Computed values

zinc selenide, (001) biaxial strain, ε = +2%; Stillinger-Weber (force field); volume per atom: 23.2 A^3/atom; vs experimental value: unstrained ZnSe (F-43m): volume = 22.76 Å³/atom (diffraction)
monoclinic Al₂GaInO₆ in Cm, #8, (010) biaxial strain, ε = -0.75%; PBEsol; volume per atom: 10.7 A^3/atom
GeSc2Se2Te2 in I-4m2, +0.75% biaxial strain in the (001) plane; PBEsol; volume per atom: 25.9 A^3/atom
orthorhombic lutetium niobate in Cmmm, #65, at 1.5 GPa; PET-MAD-S 1.6 (machine-learned potential); volume per atom: 12.7 A^3/atom
trigonal selenium in P3₁21, #152, (0001) biaxial strain, ε = -2.4%; PBE+D3(BJ); volume per atom: 23.6 A^3/atom; vs experimental value: unstrained Se (P3121): volume = 27.26 Å³/atom (diffraction)
trigonal AuBiPdSn in P3m1, #156; r²SCAN; volume per atom: 22.8 A^3/atom
monoclinic MoS₂Se₆W₃ in Pm, #6, uniaxially strained by +4.5% along [010]; GFN1-xTB (tight binding); volume per atom: 19.1 A^3/atom
hexagonal Co₉Mo in P-6m2, #187, (0001) biaxial strain, ε = -1.6%; PBEsol; volume per atom: 10.7 A^3/atom
orthorhombic CoGeNiSi in Pmm2, #25, uniaxially strained by +2.4% along [001]; SCAN; volume per atom: 11.8 A^3/atom
tetragonal HgInNaSc in P4/nmm, #129; r²SCAN; volume per atom: 22.5 A^3/atom
trigonal C₂Mo₃O₄Ti₃ in P-3m1, #164; PET-OMAD-S (machine-learned potential); volume per atom: 10.0 A^3/atom
tetragonal IrKLaO₄ in I4mm, #107; SevenNet-l3i5 (machine-learned potential); volume per atom: 14.3 A^3/atom
spinel CdS₄Y₂, at 1.5 GPa; LDA; volume per atom: 23.5 A^3/atom
monoclinic MoReS₄ in Cm, #8; optB88-vdW; volume per atom: 18.3 A^3/atom
tetragonal F₂STa in P4/mmm, #123, (001) biaxial strain, ε = +1%; LDA; volume per atom: 19.0 A^3/atom
WVC2 in Pmm2, -0.75% biaxial strain in the (100) plane; r²SCAN; volume per atom: 9.7 A^3/atom
Cu2SnS3 in Cc; PBE; volume per atom: 20.6 A^3/atom; vs experimental value: volume = 20.11 Å³/atom (diffraction)
monoclinic MoSi₄W in P2, #3, (001) biaxial strain, ε = +3%; PET-OMat-S (machine-learned potential); volume per atom: 14.1 A^3/atom
rhombohedral GaInO₃ in R3c, #161, uniaxially strained by +0.8% along [11-20]; PBEsol; volume per atom: 11.1 A^3/atom; vs experimental value: unstrained GaInO3 (P63/mmc): volume = 11.42 Å³/atom (diffraction)
tetragonal S₈TaV in P422, #89; PET-OMat-S (machine-learned potential); volume per atom: 17.9 A^3/atom
wurtzite cadmium selenide in P6₃mc, #186; PBEsol; volume per atom: 28.1 A^3/atom; vs experimental value: volume = 28.05 Å³/atom (diffraction)
RuIr3Si8 in C2/m; PBE; volume per atom: 15.6 A^3/atom
monoclinic HfSi₄Ti₃ in Pm, #6, (001) biaxial strain, ε = +2.4%; PET-OMat-S (machine-learned potential); volume per atom: 16.0 A^3/atom
tetragonal aluminum niobate in P-4m2, #115, at 10 GPa; PBEsol; volume per atom: 9.3 A^3/atom
trigonal Mo₇N₈Ru in P-3m1, #164, (0001) biaxial strain, ε = -1%; PBEsol; volume per atom: 9.6 A^3/atom
rhombohedral Ga₂InN₄Sc in R3m, #160; PET-OMAD-S (machine-learned potential); volume per atom: 10.6 A^3/atom
rhombohedral carbon in R-3m, #166, R-3m starting geometry (form 1); optB88-vdW; volume per atom: 9.0 A^3/atom; vs experimental value: C (Fd-3m): volume = 5.67 Å³/atom (diffraction)
CoAuCu2Sn4 in P3m1, at 3 GPa; CHGNet 0.3.0 (machine-learned potential); volume per atom: 18.9 A^3/atom
rhombohedral strontium nitride chloride in R-3m, #166; PBE; volume per atom: 23.6 A^3/atom; vs experimental value: volume = 22.81 Å³/atom (diffraction)
α-silicon nitride, (0001) biaxial strain, ε = +0.5%; PBEsol; volume per atom: 10.6 A^3/atom; vs experimental value: unstrained Si3N4 (P31c): volume = 10.49 Å³/atom (diffraction)
BaCaF4 in P4/mmm; PET-MAD-S 1.6 (machine-learned potential); volume per atom: 16.5 A^3/atom
tetragonal S₄SnZr in P-4m2, #115; PBE; volume per atom: 22.4 A^3/atom